| Formula | Symmetry | System | experiment | Functional | Remark | Result |
|---|---|---|---|---|---|---|
| monoclinic V<sub>4</sub>Ni<sub>4</sub>GeSi<sub>3</sub> | Pm | - | - | MACE-MPA-0 (machine-learned potential) | without LO-TO splitting | highest-frequency Γ mode without LO–TO splitting 369 1/cm |
| trigonal GeBiSb<sub>3</sub>S<sub>7</sub> | P3m1 | - | - | DFT-PBE | doubtful | hole effective mass (harmonic mean over directions) 0.508 mₑ |
| monoclinic ordered PbGe<sub>0.5</sub>Si<sub>2.5</sub> | Cm | at the lattice parameters of Sn<sub>2</sub>GeSi<sub>5</sub> | - | DFT-PBEsol | - | calculated VBM–CBM gap 0.0 eV |
| ferroelectric LiTaO<sub>3</sub> | - | under uniaxial strain of -0.5% in the [11-20] direction | unstrained LiTaO3 (R3c): volume = 10.56 Å³/atom (diffraction) | CHGNet 0.3.0 (machine-learned potential) | - | cell volume per atom 11 A^3/atom |
| orthorhombic SnSrTi<sub>2</sub>O<sub>6</sub> | Amm2 | - | - | DFT-HSE06 | - | calculated E<sub>g</sub> (direct) 3.050 eV |
| rhombohedral CdGeP<sub>2</sub> | R3m | - | - | optB86b-vdW | - | N(E) within ~0.2 eV of E<sub>F</sub> 0.258 states/eV per atom; Fermi-surface average of v<sub>F</sub> 3.503 10⁵ m/s |
| monoclinic RbOH | P2<sub>1</sub>/m | ε<sub>biax</sub> = +1.5% in the (010) plane, all other strains zero | - | DFT-r2SCAN | - | calculated E<sub>g</sub> (direct) 3.866 eV |
| CdZnSSe | P3m1 | - | Cd0.5Zn0.5S0.5Se0.5 (wurtzite, P63mc): band gap = 2.43 eV (film, 300 K, optical transmission) | GW (G0W0 from PBE) | - | calculated VBM–CBM gap 1.5 eV |